Calculated properties

α-IrLi2O3 (space group C2/m, #12); BLYP; lattice constant a: 5.427 Å; lattice constant b: 8.587 Å; lattice constant c: 5.322 Å; cell angle β: 111.72 degrees; vs measured: a = 5.17, b = 8.937, c = 5.123 Å (powder XRD, on the paper's own axes)
Ag3PO4 (space group P-43n); r2SCAN meta-GGA; lattice constant a: 6.019 Å; vs measured: a = 6.013 Å
M'-YTaO4 (space group P2/c); rev-vdW-DF2; lattice constant a: 5.126 Å; lattice constant b: 5.462 Å; lattice constant c: 5.313 Å; cell angle β: 96.54 degrees; vs measured: a = 5.11, c = 5.292 Å (XRD, on the paper's own axes)
L12 LaPd3 (space group Pm-3m); DFT-LDA; lattice constant a: 4.110 Å; vs measured: a = 4.228 Å (diffraction)
chalcanthite (CuSO4·5H2O); revPBE (remark: it relaxed far from the starting structure); lattice constant a: 6.117 Å; lattice constant b: 6.495 Å; lattice constant c: 12.657 Å; cell angle α: 89.45 degrees; cell angle β: 84.13 degrees; cell angle γ: 73.84 degrees; vs measured: a = 5.968, b = 6.096, c = 10.637 Å (single crystal, 100 K, single-crystal X-ray diffraction, on the paper's own axes)
strontium bismuth oxide (Sr2Bi2O5) (space group Pnma, #62); HSEsol; lattice constant a: 14.230 Å; lattice constant b: 6.112 Å; lattice constant c: 7.589 Å; vs measured: a = 14.293, b = 6.172, c = 7.651 Å (XRD, on the paper's own axes)
Ti-Rh compound TiRh (space group P4/mmm, #123); RPBE; lattice constant a: 2.989 Å; lattice constant c: 3.426 Å; vs measured: a = 2.95, c = 3.36 Å (tetragonally distorted CsCl type)
hexagonal CuS; r2SCAN meta-GGA; lattice constant a: 3.775 Å; lattice constant c: 16.375 Å; vs measured: a = 3.81, c = 16.4 Å (covelline)